DFT results

Q: What does MS1 give for B2AsP in P-4m2?
A: The volume per atom is 12.7 Å³/atom.

Task: estimate the HSE12 result for Au2Ag4NaRbS4 in C2/m.
Answer: volume per atom 29.2 Å³/atom

Q: What does PBEsol give for Zn3FeZr2 in R-3m?
A: The ΔHf is -0.24 eV/atom.

Task: estimate the r²SCAN+rVV10 result for Pd9AlIn2 in Immm.
Answer: average DOS within approximately ±0.4 eV of the Fermi level 0.451 states/eV per atom and mixing enthalpy with respect to I4/mmm Pd3In and I4/mmm Pd3Al 0.664 meV atom⁻¹

Q: What does LDA give for Ta2LuLaO8 in C2 (remark: doubtful: it includes the strain energy of another functional's geometry)?
A: The ΔHf is -3.59 eV/atom.

Task: estimate the revM06 result for Rb3CdH5 in I4/mcm.
Answer: calculated Eg (direct) 5.737 eV

Task: estimate the MS0 result for ZnTi2N MAX phase (uniaxial strain ε = -2.4% along [1-100]).
Answer: average DOS within approximately ±0.2 eV of the Fermi level 0.530 states/eV per atom

Q: What does optB88-vdW give for Cu2ZrCa in P4/mmm?
A: The average DOS within approximately ±0.2 eV of the Fermi level is 0.940 states/eV per atom.

Task: estimate the r2SCAN result for Sn2V5Zr in P-4m2.
Answer: ΔHf -0.07 eV/atom

Task: estimate the LDA result for GaP (gallium monophosphide).
Answer: volume per atom 19.6 Å³/atom
When it is measured, the volume is 20.24 Å³/atom (diffraction).

Q: What does HSE06 give for GaInAg2SeTe3 in P1 (at 2 gigapascals)?
A: The cell length a is 6.247 Å, the b-axis lattice constant is 6.315 Å, the lattice constant c is 7.446 Å, the ρ_calc is 6.015 g/cm3, the average nearest-neighbor distance is 2.569 Å and the shortest Ga–neighbor distance in the first coordination shell is 2.422 Å.

Q: What does PBEsol give for PbRbSbBr6 in P312?
A: The elastic stiffness coefficient c44 is 4.54 GPa, the maximum zone-centre phonon frequency ω_max of the modelled cell is 160.9 cm⁻¹, the VRH Poisson's ratio is 0.355, the vL (polycrystal) is 1.836 km s⁻¹, the transverse wave speed cT in a polycrystalline solid is 0.871 km s⁻¹ and the Debye temperature from elastic constants is 85.41 K.